At the rSCAN level, the (11-20) surface of ordered Cd0.5Hg0.5Te [P3m1, trigonal] (d_slab = 11.5 Å) shows an electron affinity (EA) of 4.22 eV. According to HSE06@PBE, the (010) surface of ordered Ga0.5Al0.5P [Pmc21, orthorhombic] (d_slab = 20.2 Å) has an ionization energy of 5.90 eV. At the EAM (force field) level, the (111) surface of Cu3Au-type Ag3Au (d_slab = 4.8 Å) shows a surface energy γ of 0.93 J/m^2. According to DFT (PBEsol), substitutional Lu on the Y site in yttrium hexaboride [Pm-3m, cubic] (substituted fraction x = 1/8) has a density of states N(E) averaged over approximately EF ± 0.4 eV of 0.119 states/eV per atom. At the PBEsol0 level, the (11-20) surface of ordered Cd0.5Zn0.5O [P3m1, trigonal] (d_slab = 13.5 Å) shows an ionization energy of 6.99 eV. According to SevenNet-0+D3(BJ) (machine-learned potential), the neutral Sc vacancy in ScGaAl2O6 [R3, rhombohedral] (40 atoms per supercell, pure elements as reference) has a formation enthalpy of 12.73 eV. At the DFT (PBE) level, substitutional Ni on the Zn site in ordered Mg0.5Zn0.5O [R3m, rhombohedral] (substituted fraction x = 1/7) shows a total spin moment ms of the cell of 1.999 Bohr magnetons and a maximum spin magnetic moment on a single atom of 1.551 Bohr magnetons. According to HSE06 hybrid DFT, the neutral Si vacancy (next to 1 Ge and 3 Si) in ordered Si0.875Ge0.125 [P-43m, cubic] (32-atom simulation cell) has a calculated electronic gap between occupied and empty levels of 0.000 eV. According to optB88-vdW, substitutional Sb on the Mg site (site 1 of 2) in Mg2HgZnO4 [Pmmm, orthorhombic] (doped with 12.5% antimony and biaxially strained by +1% in the (100) plane) has a density of states N(E) averaged over approximately EF ± 0.4 eV of 0.048 states/eV per atom. According to B3LYP, Al6As3Sb2P [Cm, monoclinic] (remark: doubtful: it includes the strain energy of another functional's geometry) has an energy of mixing ΔE_mix (reference states: Al2AsSb and Al2AsP, both in space group R3m) of 2.983 meV per atom. At the DFT-LDA level, a neutral Si vacancy (next to 2 Mo, 5 Si and 3 W) in NbW2MoSi8 [P2/m] (24-atom cell, from the pure elements) shows a formation enthalpy of 3.25 eV. According to DFT (PBE), LaIrNiAs2 [P4/nmm, tetragonal] has a density of states N(E) averaged over approximately EF ± 0.2 eV of 0.525 states/eV per atom. According to DFT-LDA, the (110) surface of FePtNi2 [Pmmm, orthorhombic] (d_slab = 4.2 Å) has a net magnetic moment μ of 1.14 μ_B/atom. At the PBE+D3(BJ) level, a sheet of 3R-MoSSe [R3m] (4 layers) shows a cleavage energy of 0.66 J/m^2. At the DFT (PBE) level, γ-TiCu shows an enthalpy of formation of -0.14 eV/atom. When it is measured, the formation enthalpy is -19.2 kJ/mol (powder, high-temperature calorimetry). According to MACE-MPA-0 (machine-learned potential), TiGe2O6 [C222] (remark: doubtful: the cell and its end members may not have kept one structure) has an energy of mixing ΔE_mix (reference states: TiO2 and GeO2, both in space group P6222) of -21.99 meV per atom. According to DFT (PBEsol), the (110) surface of Au2CuSn [P4mm, tetragonal] (d_slab = 5.0 Å) has a density of states N(E) averaged over approximately EF ± 0.2 eV of 0.489 states/eV per atom. According to DFT (PBE), Rb4MoS4 [P-43m, cubic] has an a of 6.761 Å, a theoretical density of 3.042 g/cm^3, an average nearest-neighbour interatomic distance of 2.791 Å and an average S nearest-neighbor distance of 2.324 Å. At the DFT (PBE) level, the neutral N vacancy (site 2 of 4) in GeSi2N4 [P21/m, monoclinic] (28 atoms per supercell, pure elements as reference) (remark: doubtful: it includes the strain energy of another functional's geometry) shows a formation enthalpy of 5.05 eV. At the DFT (PBEsol) level, neutral Ti on the Nb site in TiNbO4 [Pmma, orthorhombic] (24 atoms per supercell, pure elements as reference) shows a formation enthalpy of -2.11 eV. At the DFT (PBE) level, the (100) surface of magnesium metasilicate [C2/m, monoclinic] (d_slab = 5.2 Å) (remark: doubtful: it includes the strain energy of another functional's geometry) shows a surface energy γ of 0.82 J/m^2. According to DFT (PBE), the (100) surface of Si2CN4 [Aea2] (5.5 Å film) has an ionization energy of 6.41 eV. According to DFT (PBE), the (100) surface of ordered Ga0.2Al0.8P [I-4, tetragonal] (d_slab = 17.3 Å) has an electron affinity (EA) of 4.66 eV. At the DFT (PBE) level, the (10-10) surface of PdAuSn2 [P-3m1, trigonal] (d_slab = 14.7 Å) shows an average nearest-neighbour interatomic distance of 2.760 Å, a geometric slab thickness excluding atomic radii of 13.23 Å and a separation of the closest pair of atoms of 2.733 Å. According to DFT (PBEsol), the (100) surface of lead bromide [P42/mnm, tetragonal] (d_slab = 7.0 Å) has an electron affinity (EA) of 3.62 eV. According to SevenNet-0 (machine-learned potential), the (110) surface of B1 magnesium oxide (d_slab = 6.0 Å) has a surface energy γ of 2.14 J/m^2. In the lab, MgO (Fm-3m) shows a mean surface energy of 1 J/m² (298 K, in vacuum). At the r2SCAN+D3(BJ) level, ordered Mo0.5W0.5S3 [P4cc, tetragonal] shows an effective mass of electrons of 0.40 m0. According to r2SCAN meta-GGA, thortveitite-type indium disilicate has a calculated band-gap energy of 3.57 eV. At the WC level, B2 cesium chloride shows a calculated lowest direct bandgap of 5.217 eV. In the lab, CsCl (Pm-3m) shows a band gap of 8.3 eV. According to DFT (PBEsol), a neutral interstitial O atom in L12 Cu3Pt (32-atom simulation cell) has a density of states N(E) averaged over approximately EF ± 0.4 eV of 0.383 states/eV per atom. At the TPSS level, the (010) surface of HfGeN2O [Cc, monoclinic] (d_slab = 9.3 Å) shows an electron affinity (EA) of 2.61 eV. According to r2SCAN+rVV10, a two-dimensional structure of SnSb2Te4 [R-3m, rhombohedral] (1L) has an ionization energy of 4.97 eV.